DFT results

PBE+U run on Eu₃In₃Bi₄ (space group I-43d, no. 220) finished: net spin moment = 2.2 μB/atom
revTPSS run on ZrCrN2 (space group P4/mmm) finished: net spin moment = 0.7 μB/atom
PBE run on SrMn2As2 (space group P-3m1), +1.6% biaxial strain in the (0001) plane finished: net spin moment = 0.0 μB/atom
PW91 run on Fe₂RhCo (space group P4/mmm, no. 123), +2.25% shear strain between [100] and [001] finished: net spin moment = 2.1 μB/atom
rSCAN run on Heusler MnNi₂Sb (space group Fm-3m, no. 225) finished: net spin moment = 1.1 μB/atom [experimental value: saturation moment per atom 0.8175 μB (low-temperature magnetization)]
PBE run on Ta3Ni2Si (space group Fd-3m) finished: net spin moment = 0.0 μB/atom
PBEsol run on MnFePtCo₅ (space group Pmmm, no. 47), +2% uniaxial strain along [010], other dimensions held finished: net spin moment = 1.8 μB/atom
PBEsol run on antiperovskite Mn₃PdN, spins ferromagnetic finished: net spin moment = 1.8 μB/atom